Simulation summary

Al₆P₅As (#156) | PET-OMAD-S (machine-learned potential) | Hill shear modulus 41.72 GPa | Hill Young's modulus EH 106.7 GPa | elastic modulus C11 144.2 GPa | elastic modulus C12 53.00 GPa | elastic modulus C13 43.60 GPa | elastic modulus C33 153.1 GPa
Ti₂NbN₃ (#164), +0.8% biaxial strain in the (0001) plane | DFT-PBEsol | out-of-plane strain normal to (0001) -0.663 %
HfSiC₂ (#186), +1% biaxial strain in the (10-10) plane | PBE+SOC | strain energy per atom 2.584 meV atom⁻¹ | average in-plane stress (tensile positive) 3.067 GPa
HfSnSO (P3m1) | DFT (LDA) | frequency of the lowest Γ-point optical mode (negative values denote imaginary frequencies) -39.15 1/cm
In₂Ga₂SSe₃ (#156) | r2SCAN+D3(BJ) | electron band mass 0.16 mₑ
Cs₄GaNbBr₁₂ (#166), +1% uniaxial strain along [1-100] | HSE06@PBE | calculated VBM–CBM gap 1.83 eV
sinoite (Si₂N₂O), +2% uniaxial strain along [100] | DFT-PBE | calculated minimum direct energy gap 4.733 eV
AgAuBr₂ (#156) | PBE0 (remark: doubtful: the step to a band edge, which was taken from another method's bands, may not hold here) | calculated minimum direct energy gap 1.805 eV
Sn₃Ge₄Se₇ (#12) | DFT-PBE | V/N 24.8 Å^3/atom
BaCaMn₂O₆ (#123) | DFT (LDA) (remark: not the ground state) | heat of formation -2.73 eV/atom
Pb2TiZrO6 (P4/mmm) | DFT (LDA) | heat of formation -2.86 eV/atom
hexagonal GaN | DFT-PBE | electron band mass 0.16 mₑ; vs experiment: electron mass = 0.22 m_e (300 K, experimental literature value)
Cd₄S₂SeTe (#156) | MACE-MPA-0 (machine-learned potential) (remark: without LO-TO splitting) | top zone-centre optical mode 257 1/cm
CaCN2 (R-3m), +2.4% uniaxial strain along [11-20] | SCAN | calculated VBM–CBM gap 3.80 eV
NbW₃Se₄Te₄ (#6) | DFT (LDA) (remark: doubtful: it includes the strain energy of another functional's geometry) | heat of formation -0.41 eV/atom
InGa3O6 (Cm), +1.6% uniaxial strain along [001] | GFN1-xTB (tight binding) | strain energy per atom 1.522 meV atom⁻¹ | uniaxial stress (+ tensile, − compressive) 2.563 GPa
ZrTaSi (#62) | PW91 | calculated VBM–CBM gap 0.00 eV
CdSnO₃ (#155) | DFT-PBEsol (remark: doubtful) | directionally averaged hole effective mass (harmonic mean) 1.691 mₑ
ScGaAl₂O₆ (#146) | SevenNet-0 (machine-learned potential) | elastic modulus C44 89.48 GPa | Voigt-Reuss-Hill Poisson ratio ν_VRH 0.300 | longitudinal wave velocity of the polycrystalline aggregate 8.614 km s⁻¹ | polycrystalline transverse sound velocity 4.605 km s⁻¹ | Debye temperature ΘD from the average sound velocity 714.7 K
GeBi₂Sb₂Te₇ (#164), -2.4% biaxial strain in the (0001) plane | HSE06@PBE | calculated minimum direct energy gap 0.577 eV
Rb₂MnSe₂ (#72), +2.4% biaxial strain in the (100) plane | DFT-PBE | calculated VBM–CBM gap 1.16 eV
NbSSe (#187), -1.5% uniaxial strain along [0001] | PBE+D3(BJ) (remark: doubtful) | DOS within ~0.4 eV of EF 0.694 states/eV per atom
MgZn3S4 (P3m1), -0.75% biaxial strain in the (0001) plane | DFT-PBE | V/N 21.1 Å^3/atom
zinc-blende GaAs, +6.75% shear strain between [110] and [001] | DFT-PBEsol | frequency of the lowest Γ-point optical mode (negative values denote imaginary frequencies) 257.6 1/cm